Task: estimate the r²SCAN result for LaPd6Te2 in No. 107.
Answer: La 5d contribution to N(E_F) in states per eV per La atom 0.28, La 4f contribution to N(E_F) in states per eV per La atom 0.026, Pd 4d contribution to N(E_F) in states per eV per Pd atom 0.23, Te 5s contribution to N(E_F) in states per eV per Te atom 0.020 and Te 5p contribution to N(E_F) in states per eV per Te atom 0.62

Task: estimate the r²SCAN result for Gd2OSeF2 in P63/m.
Answer: minimum Gd–O interatomic distance 2.28 Å, minimum Gd–F interatomic distance 2.39 Å and minimum Gd–Se interatomic distance 3.05 Å

Task: estimate the r2SCAN+rVV10 shifted to the HSE06 gap result for HfP2Se6 in No. 43.
Answer: calculated absorption threshold measured from the band-gap energy 0.08 eV, photon energy at which the direct absorption coefficient reaches 10 μm⁻¹ 2.95 eV, linear absorption coefficient (direct transitions, 589 nm) 0.00 per μm and ideal solar cell efficiency η (thickness L = 0.5 μm, direct absorption) 9.3 %

Q: What does r²SCAN give for BaMgAl3 in No. 119?
A: The calculated band-gap energy is 0.00 eV.

Q: What does r²SCAN give for ScZrGe in No. 129?
A: The Drude plasma frequency is 3.02 eV, the rms electron group velocity at E_F is 3.57 ×10⁵ m/s, the interconnect figure of merit ρλ is 20.6 ×10⁻¹⁶ Ω m², the lowest free-carrier plasma energy is 1.90 eV, the largest principal plasma frequency is 3.45 eV and the resistivity–mean free path product along the best axis is 16.5 ×10⁻¹⁶ Ω m².

Q: What does r²SCAN give for La4Ir in Cmce?
A: The La 5d contribution to N(E_F) in states per eV per La atom is 0.96, the La 4f contribution to N(E_F) in states per eV per La atom is 0.10 and the Ir 5d contribution to N(E_F) in states per eV per Ir atom is 0.15.

Task: estimate the r²SCAN result for Rb2Al2Si3O10 in No. 43.
Answer: Al quadrupolar coupling constant C_Q (absolute value) 1.67 MHz and Al NQR frequency ν_NQR (highest line) 0.455 MHz

Q: What does r²SCAN give for Hf2Ti4TaNb2 in No. 2 (remark: metallic, and in good metals electrons carry most of the heat)?
A: The ratio of bulk modulus to shear modulus is 2.89, the P-wave velocity V_P is 4.60 km/s, the transverse sound velocity is 2.24 km/s, the average sound velocity is 2.51 km/s, the Debye temperature is 282 K and the minimum phonon thermal conductivity is 0.71 W/m-K.

Q: What does r²SCAN give for LaCuAl in No. 62?
A: The stiffness matrix element C11 is 129 GPa, the stiffness matrix element C12 is 22.3 GPa, the stiffness matrix element C13 is 50.9 GPa, the stiffness matrix element C22 is 107 GPa, the stiffness matrix element C23 is 34.0 GPa and the stiffness matrix element C33 is 78.4 GPa.

Q: What does r2SCAN+rVV10 give for In3SnI5 in No. 15?
A: The principal component of the electric field gradient at the tin site is -1.74 ×10²¹ V/m² and the tin electric field gradient (EFG) asymmetry parameter is 0.81.

Q: What does r2SCAN+U+rVV10 give for Cs3Mo2Cl9 in No. 194?
A: The bulk modulus K is 16 GPa.

Task: estimate the r²SCAN result for MnAu8In2 in Immm.
Answer: volume per atom 18.8 A^3/atom

Q: What does r²SCAN give for AgHgF4 in No. 140?
A: The hole effective mass m_h* in the (001) plane is 17 mₑ.

Q: What does r²SCAN give for HoAu3Al7 in R-3c?
A: The Ho 5d orbital occupancy per atom is 2.3, the occupied Ho 5d band center relative to the Fermi level is -2.55 eV, the Au 5d orbital occupancy per atom is 9.5, the occupied Au 5d band center relative to the Fermi level is -6.18 eV, the Al 3p orbital occupancy per atom is 2.3 and the occupied Al 3p band center relative to the Fermi level is -3.87 eV.

Task: estimate the r2SCAN+rVV10 result for Rb3Ca2PaSe6 in No. 12.
Answer: volume per atom 30.9 A^3/atom

Experiment gives LuOs3B2 (P6/mmm) a Debye temperature of 316 K (from the low-temperature heat capacity, on a polycrystal).
Q: What does r²SCAN give for LuOs3B2 in No. 191 (remark: metallic, and in good metals electrons carry most of the heat)?
A: The ratio of bulk modulus to shear modulus is 2.06, the P-wave velocity V_P is 5.33 km/s, the transverse sound velocity is 2.89 km/s, the average sound velocity is 3.23 km/s, the Debye temperature is 408 K and the minimum phonon thermal conductivity is 1.1 W/m-K.